Calculated properties

Q: What does rev-vdW-DF2 give for MgZn3O4 (No. 139) (remark: doubtful: it includes the strain energy of another functional's geometry)?
A: The formation enthalpy is -1.85 eV atom⁻¹.

Q: What does DD-r2SCANH give for GaAl3P3As (No. 25)?
A: The computed minimum direct band gap is 2.451 eV.

Q: What does r²SCAN give for Mn2CoSi (No. 216) (constrained to the Mn2RuSi lattice) (remark: doubtful: a control may not isolate what it is meant to, or may not be quite as described)?
A: The electronic density of states near the Fermi level (within about 0.2 eV) is 0.907 states/eV per atom, the mean Fermi speed is 2.942 10⁵ m/s, the spin polarisation of the electronic states near the Fermi level is -57.84 % and the largest atomic spin magnetic moment is 3.518 Bohr magnetons.

Q: What does PBEsol give for CaCu4As2 (R-3m)?
A: The computed E_g is 0.00 eV.

Task: estimate the r²SCAN result for CaMgTe2 (No. 166).
Answer: conduction-band effective mass 0.35 m_e

Q: What does HSE06 give for KTaO3 (Pm-3m) (started as Pm-3m)?
A: The computed minimum direct band gap is 4.173 eV.
Experimentally, it has a smallest direct gap of 4.35 eV (single crystal, spectroscopic ellipsometry).

Task: estimate the r2SCAN+SOC result for TaTi2SiC4 (No. 156).
Answer: electronic density of states near the Fermi level (within about 0.2 eV) 0.267 states/eV per atom

Task: estimate the PBEsol result for Li2SnPbBr6 (No. 6).
Answer: computed E_g 2.40 eV